DFT results

Bi₄Ga₄CdO (R3m, #160) by r²SCAN -> formation energy per atom -0.19 eV/atom
SnSi3 (Cmcm), -1.5% biaxial strain in the (100) plane by GGA-PBEsol -> density of states within about 0.2 eV of the Fermi energy 0.213 states/eV per atom, direction-averaged in-plane stress σip (positive for tension) -1.673 GPa
Rb₂AsOF₅ (I4mm, #107) by HSE -> calculated bandgap energy 5.48 eV
PbHfO3 (R-3) by DD-RSH-CAM -> calculated direct gap Eg,dir 5.738 eV [expt.: PbHfO3 (perovskite, Pbam): band gap = 3.4 eV (optical measurement)]